{"formula": "orthorhombic Tm-Au compound TmAu3", "sg": "Pmmn, orthorhombic", "xc": "MS2", "cell volume per atom [Å³ per atom]": 19, "experiment": "volume 18.83 Å³/atom (diffraction)"}
{"formula": "elpasolite cesium sodium bismuth chloride", "xc": "r2SCAN", "cell volume per atom [Å³ per atom]": 32, "experiment": "volume 31.87 Å³/atom (298 K, diffraction)"}
{"formula": "Mg3Sb2", "sg": "P-3m1", "xc": "PBE0", "ΔH_f [eV/atom]": -0.5, "experiment": "formation enthalpy -71.7 kcal/mol (298 K)"}
{"formula": "jeppeite (potassium hexatitanate)", "xc": "MS2", "cell volume per atom [Å³ per atom]": 13, "experiment": "volume 12.73 Å³/atom (diffraction)"}
{"formula": "KAg2PS4", "sg": "I-42m", "case": "on the r2SCAN structure", "xc": "G0W0 and the Bethe-Salpeter equation, for the lowest exciton, which may be dark or indirect", "remark": "estimated for the indirect exciton, with the direct one at 2.99 eV", "calculated opt. band gap [eV]": 2.26, "experiment": "optical gap 2.92 eV (at an unstated temperature, from a Tauc plot)"}
{"formula": "Na2SiO3", "sg": "Cmc21", "xc": "HSE06+D3", "lattice parameter a [Å]": 10.398, "b lattice parameter [Å]": 6.001, "c lattice constant [Å]": 4.739, "experiment": "a = 10.43, b = 6.02, c = 4.81 Å (diffraction, on the paper's own axes)"}
{"formula": "C15 NbCr2", "sg": "Fd-3m, cubic", "xc": "revPBE", "m_spin(Nb) [Bohr magnetons]": 0.00, "m_spin(Cr) [Bohr magnetons]": 0.00}
{"formula": "orthorhombic Pb4V2O4(Se2O5)(SeO3)4", "sg": "Fdd2, orthorhombic", "xc": "optB86b-vdW", "ΔH_f [eV/atom]": -1.4}
{"formula": "braunite (Mn7SiO12)", "xc": "B3LYP", "G_iso [GPa]": 72.9, "orientation-averaged Young's modulus [GPa]": 193, "isotropic Poisson ratio ν": 0.322, "elastic constant C11 [GPa]": 274, "elastic constant C12 [GPa]": 123, "elastic constant C13 [GPa]": 129}
{"formula": "rock salt lithium bromide", "xc": "LDA", "total (electronic + ionic) dielectric constant": 12, "experiment": "static permittivity 13.2 (NaCl type, infrared reflectivity oscillator fit)"}
{"formula": "copper aluminate spinel", "xc": "r2SCAN+U", "ΔH_f [eV/atom]": -2.6, "experiment": "formation enthalpy -1823 kJ/mol (298 K)"}
{"formula": "orthorhombic Cs2ZnGe3Te8", "sg": "P2_12_12_1, orthorhombic", "case": "on the r2SCAN+rVV10 structure", "xc": "r2SCANh", "calculated band-gap energy [eV]": 1.2, "experiment": "band gap 1.07 eV (orthorhombic)"}
{"formula": "hexagonal Ti-Ga compound Ti2Ga", "sg": "P6_3/mmc, hexagonal", "xc": "r2SCAN0", "m_spin(Ti) [Bohr magnetons]": 1.49}
{"formula": "monoclinic RbBiGeS4", "sg": "P2_1/c, monoclinic", "xc": "LAK", "cell volume per atom [Å³ per atom]": 29, "experiment": "volume 27.41 Å³/atom (153 K, diffraction)"}
{"formula": "tetragonal HgIn2Se4 (mercury indium selenide)", "sg": "I-4, tetragonal", "xc": "vdW-DF-cx", "cell volume per atom [Å³ per atom]": 28, "experiment": "volume 28.00 Å³/atom (diffraction)"}
{"formula": "c-boron phosphide", "xc": "BLYP", "total (electronic + ionic) dielectric constant": 9, "experiment": "static permittivity 11"}
{"formula": "spinel ZnCr2Se4", "xc": "revPBE", "net magnetic moment μ [Bohr magnetons per atom]": 0.9, "experiment": "saturation moment per atom 0.82 μB (spinel, in a saturating field, 5 K, magnetometry)"}
{"formula": "Ba2SmInSe5", "sg": "Cmc21", "xc": "optB86b-vdW", "lattice parameter a [Å]": 4.305, "b lattice parameter [Å]": 18.862, "c lattice constant [Å]": 13.270, "experiment": "a = 4.287, b = 18.805, c = 13.25 Å (153 K, diffraction, on the paper's own axes)"}
{"formula": "orthorhombic RbPSe6", "sg": "Pca2_1, orthorhombic", "xc": "BLYP", "remark": "it relaxed far from the starting structure", "lattice parameter a [Å]": 12.974, "b lattice parameter [Å]": 10.969, "c lattice constant [Å]": 13.008, "experiment": "a = 11.776, b = 6.858, c = 11.46 Å (293 K, diffraction, on the paper's own axes)"}
{"formula": "hcp technetium", "xc": "r2SCAN", "G_iso [GPa]": 132, "orientation-averaged Young's modulus [GPa]": 347, "isotropic Poisson ratio ν": 0.318, "elastic constant C11 [GPa]": 508, "elastic constant C12 [GPa]": 253, "elastic constant C13 [GPa]": 192, "experiment": "shear modulus 124 GPa (hcp, polycrystal, 78 K), Young's modulus 322 GPa (hcp), Poisson's ratio 0.309 (hcp, polycrystal, 298 K)"}
{"formula": "tetragonal TlGaTe2 (thallium gallium telluride)", "sg": "I4/mcm, tetragonal", "xc": "SCAN", "cell volume per atom [Å³ per atom]": 31, "experiment": "volume 30.48 Å³/atom (diffraction)"}
{"formula": "orthorhombic La2ZrS5 (lanthanum zirconium sulfide)", "sg": "Pnma, orthorhombic", "case": "on the r2SCAN structure", "xc": "G0W0@r2SCAN", "calculated band-gap energy [eV]": 2.3}
{"formula": "CaSiN2", "sg": "Pbca", "xc": "RPBE", "lattice parameter a [Å]": 5.218, "b lattice parameter [Å]": 10.383, "c lattice constant [Å]": 14.940, "experiment": "a = 5.123, b = 10.207, c = 14.823 Å (150 K, diffraction, on the paper's own axes)"}
{"formula": "BN", "sg": "F-43m", "xc": "MS2", "lattice parameter a [Å]": 3.602, "experiment": "a = 3.616 Å (c-BN, 298 K, X-ray structural analysis)"}
{"formula": "skutterudite rhodium triarsenide", "xc": "r2SCAN0", "elastic constant C33 [GPa]": 284, "elastic constant C44 [GPa]": 92.4, "elastic constant C66 [GPa]": 92.4}
{"formula": "orthorhombic BaFe2Se3 (barium iron selenide)", "sg": "Pnma, orthorhombic", "xc": "MS2", "remark": "in its own antiferromagnetic order", "net magnetic moment μ [Bohr magnetons per atom]": 0.0}
{"formula": "tetragonal Na2ZnGe2Se6", "sg": "I4/mcm, tetragonal", "case": "on the r2SCAN+rVV10 structure", "xc": "PBE0", "calculated band-gap energy [eV]": 2.9, "experiment": "Na2ZnGe2Se6 (tetragonal): band gap 2.36 eV"}
{"formula": "tetragonal Rb2Cu2TiS4 (rubidium copper titanium sulfide)", "sg": "P4_2/mcm, tetragonal", "xc": "r2SCAN+rVV10", "lattice parameter a [Å]": 5.553, "c lattice constant [Å]": 13.148, "experiment": "a = 5.605, c = 13.154 Å (153 K, diffraction)"}
{"formula": "monoclinic Rb3Ta2AsS11", "sg": "Cc, monoclinic", "case": "on the r2SCAN+rVV10 structure", "xc": "HSE06 with spin-orbit coupling", "calculated band-gap energy [eV]": 2.8, "experiment": "optical gap 2.21 eV (powder, electronic absorption spectroscopy)"}
{"formula": "tetragonal PbO (lead monoxide)", "sg": "P4/nmm, tetragonal", "xc": "r2SCAN", "cell volume per atom [Å³ per atom]": 21, "experiment": "volume 19.64 Å³/atom (diffraction)"}
{"formula": "dwornikite (NiSO4·H2O)", "xc": "RPBE", "cell volume per atom [Å³ per atom]": 11, "experiment": "volume 9.49 Å³/atom (113 K, diffraction)"}
{"formula": "monoclinic CuO", "sg": "C2/c", "xc": "r2SCANh", "remark": "it relaxed far from the starting structure", "ΔH_f [eV/atom]": -0.8, "experiment": "formation enthalpy -157 kJ/mol (298 K)"}